First-principles data

Zn₂Cu₂Ca (space group I4/mmm) | HSE12 | theoretical band gap: 0.00 eV
AlSnTe3 (space group P-31m), +2% biaxial strain in the (0001) plane, other dimensions held | r2SCAN+rVV10 | mean distance to the nearest neighbour: 2.796 Å | shortest distance from Te to its first shell of neighbours: 2.791 Å | longest distance from Te to its first shell of neighbours: 2.874 Å
GaCo₂CrC (space group P4/mmm) | DFT-HSE06 | density of states within about 0.4 eV of the Fermi level: 0.379 states/eV per atom | spin polarisation near the Fermi level: -13.25 % | largest spin moment on one atom: 2.462 μB
CdLi₂GeS₃Se (space group Cm) | DFT-HSE06 | mean distance from the Li site to its 4 nearest neighbours: 2.443 Å
SnCl₃Br (space group Pmn2₁) | revM11 | theoretical smallest direct gap: 9.662 eV
Zn5S2Se3 (space group Imm2), -2.4% uniaxial strain along [010] | DFT-PBEsol | volume: 20.8 Å³ per atom
Cu₄ZrIn (space group F4̄3m) | DFT-PBEsol (remark: without LO-TO splitting) | highest zone-center phonon frequency: 309 cm⁻¹
Cd2SeTe (space group P4/nmm) | WC | formation energy: -0.35 eV per atom
AlAg₂Li (space group Fm3̄m) | DFT-r2SCAN | volume: 15.5 Å³ per atom [expt.: volume 15.74 Å³/atom (diffraction)]
LiAuSn (space group P63/mmc) | MACE-MPA-0 (machine-learned potential) | formation energy: -0.44 eV per atom
FeBa₂O₂F₂ (space group I4/mmm) | DFT-PBEsol | density of states within about 0.2 eV of the Fermi level: 0.337 states/eV per atom | spin polarisation near the Fermi level: -75.61 % | shear modulus (Hill average): 39.62 GPa | Young's modulus (Hill average): 101.9 GPa | elastic constant C11: 110.5 GPa | elastic constant C12: 51.72 GPa
CoCs₂Cl₄F₂ (space group I4/mmm) | LDA+U | net magnetic moment: 0.36 μB per atom
TiSn2Se6 (space group P-31m) | PBEsol+DMFT | theoretical band gap: 0.00 eV
HfTaNb2C2 (space group P3m1) | DFT-PBEsol | resistivity times mean free path, ρλ (along c): 16.26 10⁻¹⁶ Ω m²
Al₆CuIrTi (space group P4mm) | PET-OMat-S (machine-learned potential) | elastic constant C44: 53.55 GPa | Poisson's ratio (Hill average): 0.290 | longitudinal speed of sound in a polycrystal: 5.743 km/s | transverse speed of sound in a polycrystal: 3.121 km/s | elastic Debye temperature: 397.4 K
Rb₂TeO₂F₄ (space group I4/m), uniaxial strain ∥ [001]: -2.4% | HSE12 | theoretical smallest direct gap: 5.836 eV